Computed values

Hf4FeZn3 (space group P4/mmm), AFM, alternating (100) planes | r2SCAN | calculated VBM–CBM gap 0.00 eV
Pb2LiCuS2F2 (space group P-4m2), -3.6% equibiaxial strain in (001), other strain components zero | r2SCAN | hole effective mass mh* harmonically averaged over directions 0.965 mₑ | strain energy per atom 27.20 meV per atom | average in-plane stress (σxx + σyy)/2 (tensile > 0) -7.029 GPa
Ni3Fe (space group P63/mmc) | HSE06 | net magnetization 1.50 μB/atom; vs lab value: Ni3Fe (Pm-3m): saturation moment per atom 1.183 μB (magnetic induction)
AgInGeS4 (space group I-4) | PBEsol (remark: doubtful) | hole effective mass mh* harmonically averaged over directions 1.040 mₑ
Ga5AlN3As3 (space group P3m1), on the lattice of In5AlN3As3 | MVS | calculated VBM–CBM gap 0.00 eV
germanium(IV) sulfide (GeS2) (space group P4_2/nmc), pressurized to 1 GPa | PET-MAD-S 1.6+D3(BJ) (machine-learned potential) | average volume per atom 21.6 Å3/atom; vs lab value: GeS2 (I-42d) at ambient pressure: volume 22.88 Å³/atom (diffraction)
RbNa2AgO2 (space group I4/mmm) | LDA | calculated VBM–CBM gap 1.72 eV
bismuth orthoniobate (BiNbO4) (space group Cmc2_1), uniaxial strain ε = +2% along [010] | PBEsol | effective mass of electrons 0.83 mₑ
ordered Hf0.5Ti0.5Zr2Si2 (space group P4/m), +2% isotropic strain within the (001) plane | HSE03 | DOS near EF (about ±0.2 eV) 0.715 states/eV per atom | strain energy per atom 11.94 meV per atom | average in-plane stress (σxx + σyy)/2 (tensile > 0) 4.943 GPa
TaAu2 (space group Immm) | PET-OMat-S (machine-learned potential) | average volume per atom 17.5 Å3/atom
silicon dioxide (SiO2) (space group Cc), shear strain of +3% between the [010] and [001] directions | DD-RSH-CAM | calculated VBM–CBM gap 10.87 eV; vs lab value: unstrained SiO2 (phase not stated): band gap 9.2 eV
HfSc2Pt2Ag3 (space group Amm2), pressurized to 10 GPa | r2SCAN+SOC | DOS near EF (about ±0.2 eV) 0.498 states/eV per atom
FrK2AgAu2Bi2 (space group C2/m) | PBEsol | 50th-percentile optical transition energy 2.318 eV
Sc4RhCu2In (space group R-3m), +4.5% shear strain between [0001] and [1-100] | r2SCAN | DOS near EF (about ±0.2 eV) 0.604 states/eV per atom | strain energy per atom 4.458 meV per atom | τ 1.765 GPa
HfPd4Al3 (space group R-3m) | r2SCAN-L | DOS near EF (about ±0.2 eV) 0.480 states/eV per atom
IrFeZn6 (space group Pmm2) | HSE06 (remark: not the ground state) | calculated VBM–CBM gap 0.00 eV
Sr2ScBiO6 (space group Fm-3m) | SevenNet-0 (machine-learned potential) | formation energy -2.42 eV per atom
C6H8N2O2Se (space group P2_1/c) | r2SCAN+D3(BJ) (remark: doubtful: it includes the strain energy of another functional's geometry) | formation energy -0.16 eV per atom
Ru9Al (space group P-6m2), -1% isotropic strain within the (11-20) plane | r2SCAN | average volume per atom 13.4 Å3/atom
Y2V2O7 (space group Fd-3m) | r2SCAN | average volume per atom 11.4 Å3/atom
body-centered cubic nickel | r2SCAN+rVV10 | net magnetization 0.61 μB/atom; vs lab value: Ni (bcc, Im-3m): saturation moment per atom 0.52 μB (film, grown on GaAs(100), thickness up to 3.5 nm)
carbon disulphide (CS2) (space group Cmce), pressurized to 2 GPa | PET-OMAD-S+D3(BJ) (machine-learned potential) (remark: doubtful: it relaxed to a cell whose proportions differ from the given one's by over 8%) | average volume per atom 19.6 Å3/atom
Sc4C3 (space group I-43d), -1.6% isotropic strain within the (110) plane | SevenNet-l3i5 (machine-learned potential) | average volume per atom 13.2 Å3/atom
α-CTa2 (space group P-3m1) | PBEsol | average volume per atom 13.6 Å3/atom; vs lab value: volume 13.77 Å³/atom (293 K, diffraction)